First-principles data

crystal, symmetry, case, experiment, method, remark, result
Ba3ThSe7, Imm2, -, -, LAK, -, lattice parameter a 5.928 angstrom; b lattice parameter 12.738 angstrom; cell parameter along the c axis 9.737 angstrom
spinel CoCr2O4, Fd-3m, -, volume 10.34 Å³/atom (diffraction), r2SCAN+rVV10, -, average volume per atom 10.2 A^3/atom
Nb2S11Tl4, "P-1, no. 2", r2SCAN+rVV10 optimized structure, -, PBEsol-1/2, -, calculated smallest valence-to-conduction band separation at the same k-point 1.41 eV
Ruddlesden–Popper Sr3Ti2O7, I4/mmm, -, "a = 3.9, c = 20.4 Å (Ruddlesden-Popper)", BEEF-vdW, -, lattice parameter a 3.945 angstrom; cell parameter along the c axis 20.566 angstrom
AlB2-type lutetium diboride, "P6/mmm, no. 191", at the r2SCAN geometry, -, RPA, -, crystal cohesive energy 5.73 eV per atom
Ba4O10Ru3, "Cmce, no. 64", -, bulk modulus 113.3 GPa (X-ray diffraction to 5.4 GPa), DFT (PBE), -, incompressibility 98 GPa
thallium arsenic selenide (Tl3AsSe3), "R3m, no. 160", -, -, r2SCAN+D3, -, incompressibility 23 GPa
AlB2-type scandium diboride, "P6/mmm, no. 191", -, volume 10.08 Å³/atom (diffraction), optB86b-vdW, -, average volume per atom 10.0 A^3/atom
A15 Nb3Pb, -, -, -, rev-vdW-DF2, -, magnetic moment per atom 0.00 μB per atom
scheelite zirconium orthogermanate, -, -, bulk modulus 238 GPa (high-pressure angle-dispersive powder X-ray diffraction), DFT (PBEsol), -, incompressibility 223 GPa
Ba4Cl2Ge3S9, "P63, no. 173", -, "volume 27.96 Å³/atom (293 K, diffraction)", vdW-DF3-opt2, -, average volume per atom 27.5 A^3/atom
stephanite (Ag5S4Sb), -, -, "band gap 1.62 eV (stephanite, powder, diffuse reflectance spectroscopy)", hybrid DFT (HSE06), -, calculated band gap 1.55 eV
Cu2ZnSiS4, Pmn21, on the r2SCAN structure, "smallest direct gap 3.48 eV (wurtz-stannite, single crystal, E parallel to c, extrapolated to 0 K, piezoreflectance)", r2SCANh, -, calculated smallest valence-to-conduction band separation at the same k-point 2.52 eV
Rb3Sb2Br9, P-3m1, on the r2SCAN+rVV10 structure, optical gap 2.48 eV (at an unstated temperature), r2SCAN0, -, calculated smallest valence-to-conduction band separation at the same k-point 3.09 eV
potassium tetrasilicate (K2Si4O9), "P63/m, no. 176", -, volume 12.00 Å³/atom (diffraction), DFT (PBE), -, average volume per atom 12.5 A^3/atom
zinc tungsten oxide (ZnWO4), "P2/c, no. 13", -, -, BLYP, the highest of several in any direction, LO(Γ) frequency 842 cm^-1